Formula; Space group; Case; Method; Remark; Result; experiment
HfNb3C3Si; #160; -; MACE-MPA-0 (machine-learned potential); -; "arithmetic mean of the Voigt and Reuss shear moduli 110.3 GPa; Young's modulus (Voigt–Reuss–Hill average) 285.8 GPa; C11 399.2 GPa; C12 145.8 GPa; C13 167.8 GPa; C33 336.8 GPa"; -
BaInSiF; #129; -; r²SCAN; -; formation enthalpy -1.73 eV per atom; -
antifluorite Mg2C; -; under biaxial strain of -1.5% in the (001) plane; HSE; -; "calculated direct band gap 2.556 eV; orientationally averaged effective hole mass (harmonic average) 0.638 m_e; energy difference ΔE with respect to the unstrained lattice 5.824 meV per atom; mean biaxial stress (tension positive) -4.870 GPa"; -
PtCoNi14; #38; -; MACE-MPA-0 (machine-learned potential); without LO-TO splitting; highest-frequency Γ mode without LO–TO splitting 285 cm⁻¹; -
PdPtSe2O6; P-1; -3% uniaxial strain along [001]; DFT-LDA; -; orientationally averaged effective hole mass (harmonic average) 1.924 m_e; -
MoSe2; #11; -; PET-OMat-S (machine-learned potential); doubtful: it includes the strain energy of another functional's geometry; formation enthalpy -0.55 eV per atom; MoSe2 (P63/mmc): formation enthalpy -234.2 kJ/mol (powder, 298.15 K, fluorine-combustion calorimetry)
UIrGa5; #123; +1.5% uniaxial strain parallel to [100]; HSE12+SOC; -; calculated E_gap 0.00 eV; -
Cd2Sn2Se3Te; #99; -; GGA-PBEsol; -; average volume per atom 25.6 Å3/atom; -
2H-InAgO2; #194; -; WC; doubtful: the gap is so narrow that the bands may be inverted; electron band mass 0.29 m_e; -
TiPt; #166; -; DFT-LDA; -; "DOS near E_F (about ±0.2 eV) 1.350 states/eV per atom; Fermi-surface average of v_F 3.341 10⁵ m/s"; -
SiGe7; #115; -; r²SCAN; -; "cell parameter a 3.990 Å; c-axis length 11.26 Å; crystallographic density D_x 4.970 g/cm³; average distance from each atom to its closest neighbor 2.436 Å; minimum distance from Ge to its nearest neighbors 2.415 Å; longest Ge bond length in the first coordination shell 2.453 Å"; -
Fe2Co3Ga; #65; -; r²SCAN; doubtful: it includes the strain energy of another functional's geometry; formation enthalpy -0.24 eV per atom; -
NdAlSi2; #164; under biaxial strain of +1.6% in the (0001) plane; GGA-PBEsol; -; magnetization M 0.85 μB per atom; -
Co5Ag3; #25; -; OFR2; -; calculated E_gap 0.00 eV; -
CsHgNO3Cl2; #194; under biaxial strain of -0.5% in the (10-10) plane; HSE12s; -; calculated E_gap 5.27 eV; unstrained CsHgNO3Cl2 (P63/mmc): band gap 3.1 eV
Fe2Co5Ni5; C2/m; -0.5% biaxial strain in the (010) plane; GGA-PBEsol; -; "cell parameter a 10.33 Å; length of lattice vector b 3.528 Å; c-axis length 7.702 Å; crystallographic density D_x 9.238 g/cm³; average distance from each atom to its closest neighbor 2.418 Å; minimum distance from Ni to its nearest neighbors 2.416 Å"; -
MnPd11; Immm; -; r²SCAN; not the ground state; magnetization M 0.67 μB per atom; -
WSiC2; #160; -; r²SCAN+rVV10; -; "DOS near E_F (about ±0.2 eV) 0.392 states/eV per atom; Fermi-surface average of v_F 3.491 10⁵ m/s"; -
SnCd4Se4Te; #160; -; r²SCAN+rVV10; -; calculated E_gap 0.00 eV; -
In3Ga3AsN5; #6; -; PET-MAD-S 1.6 (machine-learned potential); without LO-TO splitting; highest-frequency Γ mode without LO–TO splitting 682 cm⁻¹; -
NpCuAsO; #129; -; GGA-PBEsol; -; "DOS near E_F (about ±0.2 eV) 1.470 states/eV per atom; spin polarization P close to the Fermi level 93.91 %; largest local spin magnetic moment μ_spin 3.273 Bohr magnetons"; -
InGa6N4As3; #160; -; HSE; -; DOS near E_F (about ±0.4 eV) 0.071 states/eV per atom; -
CaSbO3; #148; -; HSE; -; "calculated direct band gap 3.155 eV; median ħω of optical transitions 7.979 eV"; -
C14H12N2O4; #2; at a pressure of 6 GPa; rVV10; -; frequency of the lowest Γ-point optical mode (negative values denote imaginary frequencies) 88.97 cm⁻¹; -
NbPt2Se3Te3; #8; at a pressure of 4 GPa; rVV10; -; average volume per atom 23.6 Å3/atom; -
Zr4Pt4SnGeSi2; Pm; +2.4% uniaxial strain along [001]; GW (G0W0@r²SCAN); -; calculated E_gap 1.45 eV; -
Li2ZnSiS2Te2; #5; -; DFT-LDA; -; calculated E_gap 1.62 eV; -
NaAlS2; #160; -; HSE; -; "crystallographic density D_x 2.429 g/cm³; average distance from each atom to its closest neighbor 2.483 Å; cell parameter a 3.562 Å; c-axis length 21.30 Å; mean distance d_avg of the 4 nearest atoms from the Na site 2.726 Å"; -
CsLaCdSe3; #63; -; r²SCAN; -; formation enthalpy -1.67 eV per atom; -
ilmenite-type LiNbO3; #148; -; GGA-PBEsol; -; calculated direct band gap 3.968 eV; LiNbO3 (R3c): smallest direct gap 4.0 eV (single crystal, 298 K, direct transition)
RuSi; #194; -; GGA-PBEsol; doubtful; Fermi-surface average of v_F 2.459 10⁵ m/s; -
chalcopyrite CuGaTe2; I-42d; +3% uniaxial strain along [100], other dimensions held; GGA-PBEsol; -; "energy difference ΔE with respect to the unstrained lattice 5.623 meV per atom; uniaxial stress σ (positive in tension) 2.266 GPa"; -